- Ag2S4O13 (space group P1): r2SCAN+rVV10 formation energy -1.13 eV/atom
- cesium silver bromide CsAgBr3 (space group I4/mmm): HSEsol formation energy -1.00 eV/atom
- nickel tungsten nitride NiWN2 (space group Cmcm): PBE formation energy -0.10 eV/atom
- InRh(BO3)2 (space group R-3): r2SCAN+rVV10 formation energy -2.06 eV/atom
- potassium chromium bromide K2CrBr4 (space group P4/mmm): r2SCAN+rVV10 formation energy -1.53 eV/atom
- potassium thallium tantalum sulfide K2TlTaS4 (space group I-42m): r2SCAN+rVV10 formation energy -1.23 eV/atom
- barium titanium vanadium oxide Ba2TiVO6 (space group I4mm): r2SCAN+U formation energy -3.14 eV/atom
- BaCu2Cd(CN)6 (space group C2/m): r2SCAN formation energy 0.09 eV/atom
- FeSbO4 (iron antimonate) (space group I4_1md): r2SCANh formation energy -1.68 eV/atom
- beta-manganese dioxide: r2SCAN+U formation energy -1.84 eV/atom; vs observed: formation enthalpy = -520.03 kJ/mol, or -1.7966 eV/atom (pyrolusite, 298 K)
- Ca-Cu compound CaCu2 (space group P6/mmm): r2SCAN formation energy -0.07 eV/atom
- Lu-Pt-Sn compound LuPtSn (space group P-62m): PBEsol formation energy -1.07 eV/atom
- ZnSnF6 (zinc hexafluorostannate) (space group R-3): r2SCAN formation energy -2.69 eV/atom
- Pd3Tl2TeS (space group R3m): r2SCAN formation energy -0.36 eV/atom
- Li-Ca compound Li2Ca (space group P6/mmm): r2SCAN formation energy 0.05 eV/atom; vs observed: Li2Ca (P63/mmc): formation enthalpy = -8.099 kJ/mol (solution calorimetry in liquid Al)
- RaBa2Ac2Sb2Se2S (space group R3m): r2SCAN+rVV10 formation energy -1.96 eV/atom
- ThGe2 (thorium digermanide) (space group Cmmm): r2SCAN formation energy -0.67 eV/atom
- K3MnSe4 (space group I-43m): r2SCAN formation energy -0.99 eV/atom
- calcium zinc germanide CaZnGe (space group P6_3/mmc): PBE formation energy -0.54 eV/atom
- Cd2AlPN4 (space group P-42m): r2SCANh formation energy -0.47 eV/atom
- Na4(O2)3 (space group I-4m2): r2SCAN formation energy -0.95 eV/atom
- PtBi2I (space group Pmma): r2SCAN formation energy -0.13 eV/atom
- potassium sodium copper arsenide K3NaCu2As2 (space group Pmm2): r2SCAN formation energy -0.43 eV/atom
- Cs-Pt-Sn compound CsPtSn (space group F-43m): r2SCAN formation energy -0.27 eV/atom